Task: estimate the PBEsol result for Sr₂Hf₃S₈ [C2/m] (at 4 GPa).
Answer: V/N 23.2 Å3/atom

Task: estimate the r2SCAN+D4 result for ordered MgS₀.₆Se₀.₄ [Cm].
Answer: V/N 23.8 Å3/atom

Q: What does r2SCAN+rVV10 give for Al₂Si [P3̄m1]?
A: The V/N is 18.5 Å3/atom.

Q: What does r2SCAN give for GaInNAs [Pmn2₁] (-3% (001) biaxial strain)?
A: The V/N is 18.2 Å3/atom.

Task: estimate the r2SCAN+SOC result for YZrSnC [P-3m1].
Answer: V/N 20.1 Å3/atom

Q: What does PET-OMat-S (machine-learned potential) give for NbRh3 [Pm-3m] (+3% biaxial strain in the (110) plane)?
A: The V/N is 15.5 Å3/atom.
Measurements on unstrained NbRh3 (Pm-3m) find a volume of 14.43 Å³/atom (diffraction).

Q: What does PBEsol give for BiTlF₆ [R3̄] (remark: doubtful)?
A: The V/N is 19.4 Å3/atom.

Task: estimate the r2SCAN+SOC result for WPd₂Ag [P4/mmm].
Answer: V/N 15.5 Å3/atom

Task: estimate the r2SCAN+D3(BJ) result for SrAl₂S₄ [I422] (+1.6% (110) biaxial strain).
Answer: V/N 23.6 Å3/atom

Task: estimate the optPBE-vdW result for Au2N2C2SO [Pm].
Answer: V/N 19.2 Å3/atom

Q: What does HSE06 give for TiTaMo6 [Amm2]?
A: The V/N is 15.7 Å3/atom.

Task: estimate the PET-OMAD-S (machine-learned potential) result for In₅Ga₂N₇ [R3m].
Answer: V/N 14.3 Å3/atom